Computed values

Task: estimate the TASK result for Ba2LaRuO6 (R-3) (-1% uniaxial strain along [0001]) (remark: not the ground state).
Answer: maximum local spin moment 2.171 Bohr magnetons
In the lab, unstrained Ba2LaRuO6 (P-1) shows an ordered moment of 1.96 μB (powder, for Ru, neutron diffraction).

Q: What does PBEsol+SOC give for SnVGe2 (Pmc21) (on the lattice of SnSiGe2)?
A: The maximum local spin moment is 0.938 Bohr magnetons and the largest single-atom μ_orb (magnitude) is 0.033 Bohr magnetons.

Q: What does DFT-PBEsol give for Zn3MnTe4 (P-42m)?
A: The maximum local spin moment is 4.199 Bohr magnetons.

Q: What does HSE12s give for Co3Nb2O8 (P-1)?
A: The maximum local spin moment is 2.744 Bohr magnetons.

Q: What does mBEEF give for Gd6TeO12 (R-3)?
A: The maximum local spin moment is 6.820 Bohr magnetons.

Q: What does LDA (VWN) give for LiEuSF (P4/nmm)?
A: The maximum local spin moment is 6.776 Bohr magnetons.

Task: estimate the WC result for HfMnF6 (R-3) (on the lattice of MnTiF6).
Answer: maximum local spin moment 4.439 Bohr magnetons

Task: estimate the DFT-HSE06 result for magnetite (Fe3O4) (at 20 GPa) (remark: doubtful: the run may have ended in a false, metastable or unconverged electronic or spin state).
Answer: maximum local spin moment 3.984 Bohr magnetons
In the lab, Fe3O4 (Fd-3m) at ambient pressure shows an ordered moment of 3.7 μB (powder, for Fe, 298 K, B (octahedral) site, room temperature uncertain).

Task: estimate the HSE06+D3(BJ) result for PtNO2F6 (Cmmm) (remark: doubtful: it relaxed to a cell whose proportions differ from the given one's by over 8%).
Answer: maximum local spin moment 0.498 Bohr magnetons

Q: What does DFT (LDA) give for Mn3Mg3Se4Te2 (P3m1) (+1% biaxial strain in the (0001) plane) (remark: not the ground state)?
A: The maximum local spin moment is 4.830 Bohr magnetons.

Task: estimate the DFT-HSE06 result for Cr2MnS4 (P-1) (on the lattice of MnCr2Se4) (remark: doubtful).
Answer: maximum local spin moment 4.642 Bohr magnetons
Experiment gives unstrained Cr2MnS4 (Fd-3m) an ordered moment of 4.7 μB (for Mn, at 4.2 K, by neutron diffraction).

Q: What does DFT-r2SCAN give for AgTiF6 (P-1) (+1.5% biaxial strain in the (001) plane)?
A: The maximum local spin moment is 0.649 Bohr magnetons.

Task: estimate the mTASK result for VCdMgO4 (Cm).
Answer: maximum local spin moment 1.175 Bohr magnetons

Q: What does LDA+U+SOC give for ScGdO2 (R-3m)?
A: The maximum local spin moment is 6.814 Bohr magnetons and the largest single-atom μ_orb (magnitude) is 0.015 Bohr magnetons.

Task: estimate the DFT (LDA) result for PbCoNb (F-43m) (on the lattice of NbIrPb).
Answer: maximum local spin moment 0.000 Bohr magnetons

Task: estimate the optB86b-vdW result for SnFeAg2S4 (Fmm2).
Answer: maximum local spin moment 3.019 Bohr magnetons

Task: estimate the r²SCAN+rVV10 result for SnNiF6 (R-3) (at 10 GPa).
Answer: maximum local spin moment 1.752 Bohr magnetons

Task: estimate the PBE0 result for FeBaSeO6 (P312).
Answer: maximum local spin moment 1.903 Bohr magnetons

Task: estimate the DFT-HSE06 result for CaF2-type CrO2.
Answer: maximum local spin moment 2.071 Bohr magnetons

Q: What does PBEsol+SOC give for NiLi (R-3m) (on the lattice of MgNi)?
A: The maximum local spin moment is 0.123 Bohr magnetons and the largest single-atom μ_orb (magnitude) is 0.020 Bohr magnetons.

Q: What does WC give for CuSrLiF6 (P312)?
A: The maximum local spin moment is 1.114 Bohr magnetons.

Q: What does r²SCAN+rVV10 give for corundum-type Cr2O3 (remark: not the ground state)?
A: The maximum local spin moment is 2.930 Bohr magnetons.
In the lab, it shows an ordered moment of 2.76 μB (for Cr, extrapolated to 0 K).

Q: What does optB88-vdW give for Ni2SiO4 (Fd-3m)?
A: The maximum local spin moment is 1.558 Bohr magnetons.
Measurements on Ni2SiO4 (Pnma) find an ordered moment of 2.03 μB (for Ni, 2 K, neutron powder diffraction).

Q: What does vdW-DF-cx give for SbCrO3 (R3c)?
A: The maximum local spin moment is 2.614 Bohr magnetons.

Task: estimate the r²SCAN+rVV10 result for CoK2F2Br2 (C2/m) (-1% biaxial strain in the (001) plane).
Answer: maximum local spin moment 2.550 Bohr magnetons, elastic strain energy 0.751 meV atom⁻¹ and direction-averaged in-plane stress σ_ip (positive for tension) -0.570 GPa

Task: estimate the DFT-HSE06 result for Ca4Al3CoO10 (C2).
Answer: maximum local spin moment 1.820 Bohr magnetons

Task: estimate the BEEF-vdW result for CuO2F6 (P-1) (at 1 GPa).
Answer: maximum local spin moment 0.408 Bohr magnetons

Q: What does DFT-HSE06 give for RuScBa2O6 (Fm-3m) (remark: not the ground state; doubtful: differences from other cells or methods may come from unequal k-meshes, smearings or other settings)?
A: The maximum local spin moment is 1.629 Bohr magnetons.
Measurements on it find an ordered moment of 2.04 μB (for Ru, 3 K, neutron powder diffraction).

Task: estimate the DFT-PBEsol result for MnNbVO6 (P1) (on the lattice of CuNbVO6).
Answer: maximum local spin moment 3.721 Bohr magnetons

Q: What does DFT-HSE06 give for Sn2ZnMnO6 (R3)?
A: The maximum local spin moment is 4.397 Bohr magnetons.

Q: What does DFT-PBEsol give for CrBa2SbO6 (Fm-3m) (+0.75% biaxial strain in the (111) plane)?
A: The maximum local spin moment is 2.495 Bohr magnetons, the elastic strain energy is 1.512 meV atom⁻¹ and the direction-averaged in-plane stress σ_ip (positive for tension) is 2.475 GPa.

Q: What does DFT-HSE06 give for Mn4Pd3Cu (P4/mmm) (remark: not the ground state)?
A: The maximum local spin moment is 4.464 Bohr magnetons.